Compound; Symmetry; Case; experiment; Theory; Result
Sm5Ge3C; P63/mcm; -; -; DFT (PBEsol); f-electron excitation energy to the unoccupied bands in the Hubbard-I approximation 5.0 eV
Ba2BiO3I; R-3, #148; -; -; r2SCAN+rVV10; enthalpy of formation -2.25 eV/atom
Ca3Fe2O5Br2; Cmmm; -; -; r2SCAN linear response, Monte Carlo; antiferromagnetic ordering temperature T_N from linear-response exchange parameters 634 K
Zr6Ta3Mo2C9; C2/m, #12; -; -; r2SCAN meta-GGA; enthalpy of formation -0.74 eV/atom
ZrMn6Ge6; P6/mmm, #191; -; -; r2SCAN meta-GGA; magnetization M 0.00 Bohr magnetons per atom
LuMgPt2; Fm-3m, #225; -; -; r2SCAN meta-GGA; magnetization M 0.00 Bohr magnetons per atom
Y6Bi2Se5S7; Pm, #6; -; -; r2SCAN+D4; decomposition energy ΔE_d (compound minus competing phases) 59 meV atom⁻¹
KFeF3; C2/m, #12; -; -; r2SCAN meta-GGA; "ρ_calc 3.54 g cm⁻³; decomposition energy ΔE_d (compound minus competing phases) 46 meV atom⁻¹; cohesive energy per atom 4.28 eV/atom"
TlBaScF6; F-43m; -; -; r2SCAN0; magnetization M 0.00 Bohr magnetons per atom
SrNi2GeP; P4/nmm, #129; -; -; r2SCAN meta-GGA; enthalpy of formation -0.68 eV/atom
BaRe2P2; I4/mmm, #139; -; -; r2SCAN meta-GGA; magnetization M 0.00 Bohr magnetons per atom
ReAlGe; I4mm; -; -; r2SCAN meta-GGA; "shear modulus 164.5 GPa; Young's modulus (Y) 390 GPa"
WSF4; I4mm, #107; -; -; r2SCAN+U+rVV10; magnetization M 0.00 Bohr magnetons per atom
BeSiO3; Pbcm, #57; -; -; DD-r2SCANH; bandgap difference (lowest direct − fundamental, DD-r2SCANH) 0.19 eV
Mo3Re; Pm-3n; -; -; r2SCAN meta-GGA; cell volume per atom 15.6 A^3/atom
UOs; P6_3/mmc, #194; -; -; r2SCAN meta-GGA; cell volume per atom 19.3 A^3/atom
KB5O7(OH)2·H2O; P2_1/c, #14; -; -; r2SCAN+rVV10; enthalpy of formation -2.17 eV/atom
LiC2; P6/mmm, #191; -; -; DFT (PBE); "ρ_calc 2.53 g cm⁻³; decomposition energy ΔE_d (compound minus competing phases) 188 meV atom⁻¹; cohesive energy per atom 5.59 eV/atom; total DOS at the Fermi energy 0.08 per eV per atom"
CaIrO3-type NaZnF3; -; -; NaZnF3 (Pnma): formation enthalpy -1344 kJ/mol (powder, 298 K, solution calorimetry in nitric acid); r2SCAN meta-GGA; enthalpy of formation -2.76 eV/atom
AuCrTe4; P2/m, #10; -; -; r2SCAN meta-GGA; enthalpy of formation -0.26 eV/atom
VO; Pmmn, #59; double counting: fixed, kelvin: 600; -; PBEsol+DMFT at 600 K with a fixed double counting, paramagnetic; "paramagnetic DMFT band gap 2.2 eV; DMFT long-time local moment along one axis in the paramagnetic state, maximum over sites 2.8 μB; maximum root-mean-square z component of the instantaneous local moment in DMFT 2.94 μB"
Pb5CuF12; C2/m, #12; -; -; r2SCAN meta-GGA; cell volume per atom 16.6 A^3/atom
MgTl3; Pm-3m, #221; -; -; r2SCAN meta-GGA; "ρ_calc 9.76 g cm⁻³; decomposition energy ΔE_d (compound minus competing phases) 65 meV atom⁻¹; cohesive energy per atom 1.94 eV/atom; total DOS at the Fermi energy 0.47 per eV per atom"
Li2CaBi; Fm-3m, #225; -; -; r2SCAN meta-GGA; "ρ_calc 4.66 g cm⁻³; decomposition energy ΔE_d (compound minus competing phases) 263 meV atom⁻¹; total DOS at the Fermi energy 0.41 per eV per atom"